Calculated properties

Q: What does SevenNet-l3i5 (machine-learned potential) give for ordered Ba₀.₅Sr₀.₅I₂ [R-3m, No. 166]?
A: The cell volume per atom is 46.4 Å^3/atom.

Q: What does DFT-r2SCAN give for BaRaZrSnO₆ [F-43m, No. 216]?
A: The cell volume per atom is 14.7 Å^3/atom.

Task: estimate the DFT-r2SCAN result for Ti3NbN2 [Imm2].
Answer: cell volume per atom 12.9 Å^3/atom

Task: estimate the DFT-r2SCAN result for Zr₆Al₂GaC₃ [C2/m, No. 12].
Answer: cell volume per atom 17.2 Å^3/atom

Q: What does DFT (LDA) give for CaO₂ [C2/c, No. 15]?
A: The cell volume per atom is 11.7 Å^3/atom.

Q: What does DFT (LDA) give for SrMg₅As₄ [P-3m1, No. 164]?
A: The cell volume per atom is 22.0 Å^3/atom.

Q: What does DFT-HSE06 give for ordered Cs₀.₅Na₀.₅InSi [P4mm, No. 99]?
A: The cell volume per atom is 30.9 Å^3/atom.

Task: estimate the DFT-PBEsol result for Ba₂FeAg [R3m, No. 160].
Answer: cell volume per atom 36.3 Å^3/atom

Task: estimate the DFT (LDA) result for HfZnNiAl [F-43m, No. 216].
Answer: cell volume per atom 14.1 Å^3/atom

Q: What does DFT (LDA) give for ordered Mg₀.₅Zn₀.₅SnAs₂ [I-4, No. 82] (+2% equibiaxial strain in (100))?
A: The cell volume per atom is 26.5 Å^3/atom.

Task: estimate the DFT-r2SCAN result for Cd₃Hg₃Se₅Te [P3m1, No. 156] (-0.5% equibiaxial strain in (10-10)).
Answer: cell volume per atom 30.1 Å^3/atom

Task: estimate the DFT-HSE06 result for In₃GaN₃Sb [Pm, No. 6].
Answer: cell volume per atom 19.2 Å^3/atom

Task: estimate the SevenNet-l3i5 (machine-learned potential) result for CsNdSe₂ [R-3m, No. 166].
Answer: cell volume per atom 35.4 Å^3/atom

Q: What does DFT-PBEsol give for Mg₃BN₃ [P4/mmm, No. 123] (+3% equibiaxial strain in (001))?
A: The cell volume per atom is 11.2 Å^3/atom.
In the lab, unstrained Mg3BN3 (P63/mmc) shows a volume of 12.46 Å³/atom (diffraction).

Task: estimate the DFT-r2SCAN result for Ta₂O₅ [Pmmn, No. 59] (at a pressure of 10 GPa).
Answer: cell volume per atom 13.3 Å^3/atom
As measured, Ta2O5 (Pmmm) at ambient pressure has a volume of 12.73 Å³/atom (diffraction).

Q: What does DFT-r2SCAN give for Au₂Al [Fm-3m, No. 225]?
A: The cell volume per atom is 18.4 Å^3/atom.